Computed values

| crystal | symmetry | case | method | remark | result | experimental value |
|---|---|---|---|---|---|---|
| W2PtPd3 | - | (110) film, about 9 Å thick (on the ordered crystal's own axes), with Cu for the outermost Pd | HSE06 | - | theoretical energy gap 0.0 eV | - |
| HfZrSn intermetallic | P-62m | - | HSE06 | doubtful: it includes the strain energy of another functional's geometry | E_form -0.5 eV atom⁻¹ | - |
| CuGaCl2I2 | P1 | tellurium dopant on a chlorine site (site 1 of 2), substituted fraction x = 1/12 | DD-r²SCANH | - | theoretical HOMO-LUMO gap 2.796 eV; total magnetization of the cell 1 μB; largest on-site spin moment 0.586 μB | - |
| ScNiSi3 | Cmmm | (100) surface, 3.8 Å film | r²SCAN+rVV10 | - | E_vac − EF 4.7 eV | - |
| MgZn4O5 (magnesium zinc oxide) | Immm | (010) facet, thickness t = 6.4 Å | r2SCAN | - | surface energy per unit area 0.9 J/m2 | - |
| Mg2HfZrRh4 intermetallic | P4/mmm | titanium dopant on a hafnium site, substituted fraction x = 1/4 | PBEsol | - | density of states N(E) averaged over approximately EF ± 0.4 eV 0.318 states/eV per atom | - |
| Ni2Ge (nickel germanide) | P6_3/mmc | cadmium dopant on a germanium site, substituted fraction x = 1/12 | vdW-DF2 | doubtful: it includes the strain energy of another functional's geometry | energy of substitution 0.6 eV | - |
| MgLa4N | P-1 | C substituting for N, 1 in 6 | PBEsol | - | density of states N(E) averaged over approximately EF ± 0.4 eV 1.017 states/eV per atom | - |
| Sn3Si6C | Imm2 | - | optB86b-vdW | doubtful: it includes the strain energy of another functional's geometry | E_form 0.4 eV atom⁻¹ | - |
| Ga2AlN3 (gallium aluminum nitride) | Cc | - | CAM-B3LYP | - | theoretical largest eigenvalue gap in the neighborhood of the Fermi level 7.116 eV; theoretical HOMO-LUMO gap 7.116 eV | Ga2AlN3 (alloy, P63mc): band gap 4.09 eV (film, photoluminescence peak) |
| La2Zn4SnGe3 (lanthanum zinc tin germanide) | P-4m2 | neutral vacancy on the lanthanum sublattice, vs. pure elements, 30 atoms/cell | r2SCAN | - | formation energy 2.5 eV | - |
| SrMn2F6 | C2/m | Au substituting for Mn, 1 in 8 | PBEsol | not the ground state | total magnetization of the cell 34 μB; largest on-site spin moment 4.227 μB | - |
| (010) orthorhombic BaVS3 surface | - | thickness t = 17.1 Å | PBEsol+DMFT | - | largest screened d-shell local moment in the paramagnetic phase 0.891 μB; instantaneous d-shell moment (maximum over sites) 1.883 μB; quasiparticle mass enhancement factor m*/mb 1.809 | - |
| Sr3Sn5 intermetallic | Cmcm | gallium dopant on a tin site (11-fold site), substituted fraction x = 1/20 | PBEsol | - | energy of substitution 0.3 eV | - |
| MnFeAl2 | Fm-3m | neutral Al vacancy, 32-atom cell, from the pure elements | r²SCAN+rVV10 | - | formation energy 1.0 eV | - |
| MgCd2SeTe2 | Imm2 | indium dopant on a cadmium site (next to 2 Se and 2 Te), substituted fraction x = 1/10 | HSE06 | - | energy of substitution 1.2 eV | - |
| Ru2CoAl3 | P4/mmm | - | SevenNet-l3i5 (machine-learned potential) | - | E_form -0.7 eV atom⁻¹ | - |
| TaCl4 (tantalum chloride) | C2/m | - | r²SCAN+D3(BJ) | - | lattice constant a 11.83 angstrom; unit-cell parameter b 6.760 angstrom; unit-cell edge length c 8.188 angstrom | a = 11.898, b = 6.775, c = 8.145 Å (diffraction cell quoted from ICSD 402406, on the paper's own axes) |
| Cs2ScCl5 (cesium scandium chloride) | P4/mmm | sulfur dopant on a chlorine site (6-fold site), substituted fraction x = 1/20 | PBEsol | - | energy of substitution 2.9 eV | - |
| CuAlF6 | R-3 | (11-20) surface, 4.8 Å film | vdW-DF2 | - | magnetization M 0.0 μ_B/atom | - |
| LaCuIn3 | Fmm2 | - | HSE06 | - | θD from the mean sound velocity 238.3 K | - |
| bandylite (H4CuBO4Cl) | - | - | WC | - | largest on-site spin moment 0.673 μB | - |
| (001) GdFeO3-type BiRhO3 surface | - | thickness t = 10.6 Å | mBEEF | doubtful: it includes the strain energy of another functional's geometry | surface energy per unit area 0.9 J/m2 | - |
| Sc4Pt3Ga intermetallic | R-3m | neutral vacancy on the scandium sublattice (8-fold site), 32-atom supercell | HSE06 | - | density of states N(E) averaged over approximately EF ± 0.4 eV 0.452 states/eV per atom | - |